DFT results

* AlBN2 (Pm), +1.2% biaxial strain in the (100) plane: r2SCAN+rVV10 (remark: without LO-TO splitting) top zone-centre optical mode 1425 cm^-1
* Cd5SeTe4 (R3m): MS-PBEl calculated minimum vertical band gap 0.630 eV; vs measured: Cd5SeTe4 (alloy, F-43m): band gap = 1.43 eV (photoluminescence)
* alpha-PtTi, +3.38% shear strain between [100] and [010]: r2SCAN+rVV10 N(E) within ~0.2 eV of EF 0.857 states/eV per atom, mean magnitude of the group velocity on the Fermi surface 3.701 10⁵ m/s, E_strained − E_unstrained 4.023 meV per atom, shear stress τ 2.469 GPa
* CrB-type nickel monoboride: rev-vdW-DF2 average volume per atom 8 A^3/atom; vs measured: volume = 8.02 Å³/atom (diffraction)